According to DFT (LDA), GeIn4STe6 (P-3m1) (remark: doubtful: it includes the strain energy of another functional's geometry) has an E_f of -0.22 eV atom⁻¹.
At the HSE06+BSE level, Lu2TiO5 (C2/c, monoclinic) (remark: doubtful) shows a binding energy of the lowest zero-momentum exciton of 0.709 eV, a photon energy of the first optically allowed exciton resonance of 4.196 eV and an index of refraction at 589 nm (excitons included) of 2.245.
According to TASK, Sc3In2YN6 (P-3m1, trigonal) has a computed minimum direct energy gap of 2.273 eV.
At the rVV10 level, InSb (P4/nmm, tetragonal) (on the lattice of InBi) shows a lowest Γ-point phonon frequency excluding acoustic modes (imaginary reported as negative) of 42.19 cm⁻¹.
According to DFT-HSE06, Ta2Si3C4Ge (I-4m2, tetragonal) (-1.5% biaxial strain in the (110) plane) has a volume per atom of 13.4 Å3/atom.
At the DFT-PBEsol level, ZnO (F-43m, cubic) (+2.4% uniaxial strain along [001], other dimensions held) shows a computed VBM–CBM gap of 0.52 eV. As measured, unstrained ZnO (zinc blende, F-43m) has a band gap of 3.27 eV.
According to DFT-PBEsol, La2CuAuZn4Ge2 (Amm2, orthorhombic) has an average nearest-neighbor distance around Cu (CN = 5) of 2.426 Å.
According to DFT (LDA), Li4CuNBrCl (Imm2, orthorhombic) (+0.5% biaxial strain in the (010) plane) has a computed minimum direct energy gap of 1.181 eV.
At the DFT-r2SCAN level, Zn6S2Te3Se (P1, triclinic) shows a volume per atom of 24.3 Å3/atom.
According to r²SCAN+D3(BJ), InSbS4 (P2/m, monoclinic) has a hole effective mass (harmonic mean over directions) of 0.772 m0.
At the DFT-r2SCAN level, La2CoSn (R3m, rhombohedral) (-0.8% biaxial strain in the (11-20) plane) shows a lattice parameter a of 4.599 Å, a lattice parameter c of 16.45 Å, a crystallographic density Dx of 7.476 g/cm³, a mean nearest-neighbour distance of 2.877 Å, a smallest first-neighbour distance of lanthanum of 3.010 Å and a longest La–neighbour distance in the first coordination sphere of 3.708 Å.
At the DFT-r2SCAN level, MgYScHfO6 (R3, rhombohedral) (remark: doubtful: two programs disagree under PBEsol) shows a hole effective mass (harmonic mean over directions) of 2.551 m0.
According to DFT-PBEsol, BaC2 (C2/c, monoclinic) (remark: without LO-TO splitting) has a top zone-centre optical mode of 1855 cm⁻¹. Experimentally, BaC2 (I4/mmm) has a highest zone-centre phonon of 1832 cm⁻¹ (powder).
At the DFT-PBEsol level, TaRhPt2 (P4/mmm, tetragonal) (remark: without LO-TO splitting) shows a top zone-centre optical mode of 201 cm⁻¹.
At the PBEsol+DMFT level, CuMn2InS4 (I-42m, tetragonal) (on the lattice of CuMn2InSe4) shows a long-time d-shell moment in the paramagnet (maximum over sites) of 4.837 μ_B and a largest instantaneous d-shell moment m_inst of 4.854 μ_B.
According to N12, Cs2LiCdF6 (I4/mmm, tetragonal) (remark: doubtful: the average over energy may be far from the value at the Fermi level itself, and can even change the other way) has an average DOS within approximately ±0.2 eV of the Fermi level of 1.025 states/eV per atom.
At the PET-OMat-S (machine-learned potential) level, Ta2Nb2VN5 (P-6m2) shows a lowest Γ-point phonon frequency excluding acoustic modes (imaginary reported as negative) of 79.15 cm⁻¹.
According to optB88-vdW, 2H-VSe2 has a volume per atom of 20.8 Å3/atom.
According to PET-OMAD-S (machine-learned potential), CaMg3 (P63/mmc) has a volume per atom of 26.0 Å3/atom.
According to N12, AgPtAs (F-43m, cubic) has an orientationally averaged ρλ figure of merit of 10.43 10⁻¹⁶ Ω m².
At the rVV10 level, Sn2Sc2Te5 (P-3m1) shows a B0 of 34 GPa.
At the DFT (LDA) level, Al2Si (P-3m1, trigonal) shows a volume per atom of 18.0 Å3/atom.
According to SCAN, K2SrI4 (C2/m, monoclinic) (remark: doubtful: it includes the strain energy of another functional's geometry) has an E_f of -1.90 eV atom⁻¹.
According to SOGGA, VW3 (Fm-3m) has an average DOS within approximately ±0.2 eV of the Fermi level of 0.408 states/eV per atom and an average Fermi velocity of 7.078 10⁵ m/s.
According to DFT-PBEsol, ordered Sn0.5Ge0.5 (Pmna, orthorhombic) has a volume per atom of 28.5 Å3/atom.
At the HISS level, In2PBi (P3m1) shows a volume per atom of 30.9 Å3/atom.
At the r²SCAN+SOC level, Cd3Au3Ag2 (C2/m, monoclinic) (remark: doubtful: it includes the strain energy of another functional's geometry) shows an E_f of -0.15 eV atom⁻¹.
At the r²SCAN+D3(BJ) level, ScInS3 (P21/m, monoclinic) (-0.75% uniaxial strain along [010]) shows a strain energy per atom of 0.401 meV/atom and an applied uniaxial stress (σ > 0 for tension) of -0.611 GPa.
According to DFT-PBEsol, TaIr3Al2 (P4/mmm, tetragonal) has a volume per atom of 14.1 Å3/atom.
According to DFT-HSE06, Sb2O2Se (I4/mmm, tetragonal) has a lowest Γ-point phonon frequency excluding acoustic modes (imaginary reported as negative) of -110.1 cm⁻¹.
According to r²SCAN+D3(BJ)-ATM, K2NaRbAg2Bi2 (Pm, monoclinic) (remark: doubtful) has an ε(0) of 13.3.
At the PET-OMAD-S (machine-learned potential) level, Ge7S2Se2Te3 (C2/m, monoclinic) shows a volume per atom of 22.7 Å3/atom.